How well do first-principles methods describe demicheleite-(Cl) (BiSCl) (Pnma)?

### Density
| source | value | notes |
|---|---|---|
| optB86b-vdW | 5.96 g/cm³ | calculated |
| HSE06+D3 | 6.26 g/cm³ | calculated |
| optB88-vdW | 5.84 g/cm³ | calculated |
| PBE+D3(BJ) | 6.055 g/cm³ | calculated |
| HSEsol | 5.92 g/cm³ | calculated |
| r2SCAN+D4 | 5.87 g/cm³ | calculated |
| r2SCAN+D3 | 5.93 g/cm³ | calculated |
| r2SCAN+D3(BJ) | 5.944 g/cm³ | calculated |
| rev-vdW-DF2 | 5.92 g/cm³ | calculated |
| vdW-DF3-opt2 | 6 g/cm³ | calculated |
| r2SCAN+rVV10 | 5.95 g/cm³ | calculated |
| expt. | 6.04 g/cm³ | 298 K, X-ray |

### Formation energy
| source | value | notes |
|---|---|---|
| LDA | -0.991 eV/atom | calculated |
| r2SCAN+D3(BJ) | -0.841 eV/atom | calculated |
| MS2 | -0.697 eV/atom | calculated |
| vdW-DF-cx | -0.763 eV/atom | calculated |
| r2SCAN | -0.783 eV/atom | calculated |
| BEEF-vdW | -0.744 eV/atom | calculated |
| r2SCANh | -0.77 eV/atom | calculated |
| PBEsol | -0.703 eV/atom | calculated |
| HSE06 | -0.669 eV/atom | calculated |
| r2SCAN0 | -0.75 eV/atom | calculated |
| revPBE+D3 | -0.791 eV/atom | calculated |
| vdW-DF2 | -0.795 eV/atom | calculated |
| rVV10 | -0.785 eV/atom | calculated |
| HSEsol | -0.702 eV/atom | calculated |
| expt. | -207.5 kJ/mol, or -0.7169 eV/atom | formation enthalpy, powder, 298 K, decomposition pressure measurements |

### Volume
| source | value | notes |
|---|---|---|
| optB88-vdW | 26.22 Å³/atom | calculated |
| rVV10 | 26.38 Å³/atom | calculated |
| r2SCAN+D3 | 25.81 Å³/atom | calculated |
| r2SCAN-L | 27.04 Å³/atom | calculated |
| SevenNet-0+D3(BJ) (machine-learned potential) | 25.21 Å³/atom | calculated |
| PBEsol | 25.48 Å³/atom | calculated |
| PET-OMAD-S+D3(BJ) (machine-learned potential) | 23.58 Å³/atom | calculated |
| HSE06 | 28.3 Å³/atom | calculated |
| vdW-DF-C09 | 24.88 Å³/atom | calculated |
| r2SCANh | 27.16 Å³/atom | calculated |
| HSE06+D3 | 24.46 Å³/atom | calculated |
| LDA | 24.06 Å³/atom | calculated |
| PBEsol+D3 | 23.93 Å³/atom | calculated |
| r2SCAN | 27.09 Å³/atom | calculated |
| expt. | 25.33 Å³/atom | diffraction |
| expt. | 25.79 Å³/atom | diffraction |